Q: What does r²SCAN give for NdZnON (space group P6_3mc, No. 186)?
A: The volume per atom is 18.1 Å³/atom.

Q: What does r2SCAN+D4 give for Si(SO4)2 (space group P-3)?
A: The volume per atom is 11.2 Å³/atom.

Q: What does r²SCAN give for clinopyroxene NaScGe2O6?
A: The volume per atom is 12.4 Å³/atom.
As measured, it has a volume of 12.38 Å³/atom (293 K, diffraction).

Task: estimate the r2SCAN+D4 result for CuAlTe2 (space group P-4m2, No. 115).
Answer: volume per atom 26.6 Å³/atom

Task: estimate the r²SCAN result for Sm2Al6H (space group Amm2).
Answer: volume per atom 18.2 Å³/atom

Q: What does r²SCAN give for YUSi (space group P4/nmm, No. 129)?
A: The volume per atom is 22.5 Å³/atom.

Q: What does r²SCAN give for BaSiP2 (space group I-42d, No. 122)?
A: The volume per atom is 24.7 Å³/atom.

Task: estimate the r²SCAN result for CaRe4Al8 (space group I4/mmm, No. 139).
Answer: volume per atom 16.3 Å³/atom

Q: What does r²SCAN give for PdO2 (space group Pnnm)?
A: The volume per atom is 10.4 Å³/atom.

Q: What does HSE give for Al4CON2 (space group Pm, No. 6)?
A: The volume per atom is 10.7 Å³/atom.

Q: What does r²SCAN give for Sr3ScCrO6 (space group R-3c)?
A: The volume per atom is 13.4 Å³/atom.

Q: What does r2SCAN+rVV10 give for BaBe3O4 (space group P-62c)?
A: The volume per atom is 10.7 Å³/atom.

Task: estimate the r²SCAN result for La6ThO10(O2) (space group C2/m, No. 12).
Answer: volume per atom 15.7 Å³/atom

Task: estimate the r2SCAN+rVV10 result for LaRh2Si2 (space group I4/mmm).
Answer: volume per atom 17.4 Å³/atom

Task: estimate the r²SCAN result for FeCuSb (space group P4/nmm, No. 129).
Answer: volume per atom 15.9 Å³/atom

Q: What does r²SCAN give for MgNbN2 (space group R-3m, No. 166)?
A: The volume per atom is 10.4 Å³/atom.

Q: What does HSE give for Th3O4NF (space group Imm2, No. 44)?
A: The volume per atom is 14.8 Å³/atom.

Task: estimate the r²SCAN result for Sr2BeSi2O7 (space group P-421m).
Answer: volume per atom 12.5 Å³/atom

Q: What does GGA-PBE give for AcS (space group Fm-3m)?
A: The volume per atom is 28.2 Å³/atom.

Q: What does HSE give for ScAlCO (space group R-3m, No. 166)?
A: The volume per atom is 11.6 Å³/atom.
In the lab, ScAlCO (R-3m) shows a volume of 11.55 Å³/atom (293 K, diffraction).

Q: What does r²SCAN give for TlPbLaF6 (space group Imm2, No. 44)?
A: The volume per atom is 18.1 Å³/atom.

Task: estimate the GGA-PBE result for BaZnGe (space group P-6m2, No. 187) (nonmagnetic calculation).
Answer: volume per atom 28.1 Å³/atom
Measurements on BaZnGe (P63/mmc) find a volume of 27.68 Å³/atom (diffraction).

Task: estimate the r²SCAN result for LiGe2N3 (space group Cmc2_1, No. 36).
Answer: volume per atom 11.1 Å³/atom

Q: What does r2SCAN+rVV10 give for zinc-blende BeS (space group F-43m, No. 216)?
A: The volume per atom is 14.3 Å³/atom.

Task: estimate the HSE06+D3 result for SnGeO3 (space group P2_1/c, No. 14).
Answer: volume per atom 12.4 Å³/atom

Q: What does r2SCAN+rVV10 give for half-Heusler HfCoSb (space group F-43m, No. 216)?
A: The volume per atom is 18.1 Å³/atom.

Q: What does GGA-PBE give for AlZrTe (space group Cmcm, No. 63)?
A: The volume per atom is 26.7 Å³/atom.

Q: What does r2SCAN+rVV10 give for Sr3SnSe4 (space group R-3m, No. 166)?
A: The volume per atom is 29.7 Å³/atom.

Task: estimate the r²SCAN result for Cd4B6O12Te (space group I-43m, No. 217).
Answer: volume per atom 11.4 Å³/atom

Task: estimate the r2SCAN+rVV10 result for CsCaP (space group R-3m, No. 166).
Answer: volume per atom 36.5 Å³/atom

Task: estimate the HSE result for La16Cu15HgO15S16F (space group I-4, No. 82).
Answer: volume per atom 17.3 Å³/atom

Task: estimate the r²SCAN result for LuCoNi (space group Imma, No. 74).
Answer: volume per atom 14.5 Å³/atom